Simulation summary

[PBE0@PBE] Cd2SSe [P-4m2]: theoretical smallest valence-to-conduction band gap at the same k-point = 2.356 eV
[GW (G0W0@PBEsol)] β-HGaO2, biaxially strained by +2% in the (001) plane: theoretical smallest valence-to-conduction band gap at the same k-point = 5.053 eV; vs expt.: HGaO2 (α, Pnma): optical gap 5.27 eV (direct allowed transition, sol-gel dip-coated film on quartz, UV-VIS absorption)
[hybrid DFT (HSE06)] rutile titanium dioxide [P42/mnm], [001] axis strained uniaxially by +2%: theoretical smallest valence-to-conduction band gap at the same k-point = 3.279 eV; vs expt.: unstrained TiO2 (rutile, P42/mnm): smallest direct gap 3.2 eV
[HSE06@PBE] w-BN [P63mc], -2% biaxial strain in the (10-10) plane: theoretical smallest valence-to-conduction band gap at the same k-point = 9.741 eV; vs expt.: BN (hexagonal (layered), P63/mmc): smallest direct gap 6.42 eV (film, 300 K, photocurrent excitation spectroscopy)
[HSE06@PBE] MgHg2BeS4 [P3m1]: theoretical smallest valence-to-conduction band gap at the same k-point = 1.190 eV
[DFT-PBEsol] Cd2ZnS2Se [Imm2], -2.4% biaxial strain in the (010) plane: theoretical smallest valence-to-conduction band gap at the same k-point = 0.833 eV
[DFT-PBEsol] W2Se3Te, sheet, +2.25% uniaxial strain in its plane, at right angles to a shortest lattice vector, other dimensions held: theoretical smallest valence-to-conduction band gap at the same k-point = 1.268 eV
[DFT-PBEsol] BaPbTi2O6 [P4/mmm], biaxially strained by +2% in the (110) plane: theoretical smallest valence-to-conduction band gap at the same k-point = 1.901 eV
[GW (G0W0@PBE)] InGaAl2N4 [I-4], at 7.5 gigapascals: theoretical smallest valence-to-conduction band gap at the same k-point = 3.573 eV
[vdW-DF2] BaSrHfZrO6 [Pmmm]: theoretical smallest valence-to-conduction band gap at the same k-point = 3.347 eV
[HSEsol] 2H-SiGe: theoretical smallest valence-to-conduction band gap at the same k-point = 0.976 eV
[DFT-PBE] Li2NbBiO6 [R3]: theoretical smallest valence-to-conduction band gap at the same k-point = 1.553 eV
[HSE06@PBE] Zn2InAl3O8 [Cm]: theoretical smallest valence-to-conduction band gap at the same k-point = 3.949 eV
[DFT (LDA)] wurtzite aluminum antimonide [P63mc], biaxially strained by +1% in the (0001) plane: theoretical smallest valence-to-conduction band gap at the same k-point = 0.712 eV; vs expt.: unstrained AlSb (F-43m): smallest direct gap 2.22 eV (300 K, optical)
[DFT (LDA)] MgCd2SeTe2 [P3m1], [1-100] axis strained by -2.4%, remaining dimensions unchanged: theoretical smallest valence-to-conduction band gap at the same k-point = 0.623 eV
[HSE06@PBE] PbZnNCl [P3m1], biaxially strained by -3% in the (0001) plane: theoretical smallest valence-to-conduction band gap at the same k-point = 2.709 eV
[rev-vdW-DF2] 3R-MoSSe [R3m]: theoretical smallest valence-to-conduction band gap at the same k-point = 1.588 eV
[HSE06@PBE] GaAl3O6 [R3]: theoretical smallest valence-to-conduction band gap at the same k-point = 7.101 eV; vs expt.: GaAl3O6 (alloy, R-3c): band gap 7.88 eV (film, XPS energy-loss onset)
[hybrid DFT (HSE06)] tellurium diiodide [P42/mnm]: theoretical smallest valence-to-conduction band gap at the same k-point = 1.450 eV
[DFT-PBE] Sr2HfSnO6 [P4/mmm]: theoretical smallest valence-to-conduction band gap at the same k-point = 3.401 eV
[DFT-PBE] Ca2HfPtO6 [C2/m]: theoretical smallest valence-to-conduction band gap at the same k-point = 1.617 eV
[HSE06@PBE] ZrPtS4 [P2/m], biaxially strained by -0.75% in the (100) plane: theoretical smallest valence-to-conduction band gap at the same k-point = 1.730 eV
[HSE06@PBE] LaYAl2O6 [R32], biaxially strained by -2.4% in the (0001) plane: theoretical smallest valence-to-conduction band gap at the same k-point = 6.475 eV
[r2SCAN+D3(BJ)-ATM] Sc2InGaO6 [R3], biaxially strained by -2% in the (11-20) plane: theoretical smallest valence-to-conduction band gap at the same k-point = 4.603 eV
[DFT-PBE] MoTe2, sheet: theoretical smallest valence-to-conduction band gap at the same k-point = 1.051 eV
[HSEsol] InAlN2 [P3m1], biaxially strained by +2% in the (0001) plane: theoretical smallest valence-to-conduction band gap at the same k-point = 1.924 eV; vs expt.: Al0.5In0.5N (alloy, wurtzite, P63mc): optical gap 2.56 eV (film, sputtered on sapphire, degenerate n-type 10^20-10^21 cm-3, Burstein-Moss shifted)
[DFT-PBE] cubic Ca3NAs, fixed Ca3NP cell: theoretical smallest valence-to-conduction band gap at the same k-point = 0.676 eV
[hybrid DFT (HSE06)] KCuO [F-43m], fixed KNaO cell: theoretical smallest valence-to-conduction band gap at the same k-point = 0.730 eV
[PBEsol0] GaAl2As3 [P3m1]: theoretical smallest valence-to-conduction band gap at the same k-point = 2.556 eV
[DFT (LDA)] protoenstatite (magnesium metasilicate), biaxially strained by -3% in the (010) plane: theoretical smallest valence-to-conduction band gap at the same k-point = 4.849 eV; vs expt.: unstrained MgSiO3 (enstatite, Pbca): band gap 8.8 eV (300 K, normal-incidence specular reflectance)
[HSE06@PBE] B-Ta2O5 [C2/c], +2.4% biaxial strain in the (001) plane: theoretical smallest valence-to-conduction band gap at the same k-point = 5.026 eV; vs expt.: unstrained Ta2O5 (Amm2): band gap 4.0 eV (powder, diffuse reflectance)
[hybrid DFT (HSE06)] cassiterite (tin dioxide): theoretical smallest valence-to-conduction band gap at the same k-point = 3.011 eV; vs expt.: band gap 3.7 eV (rutile)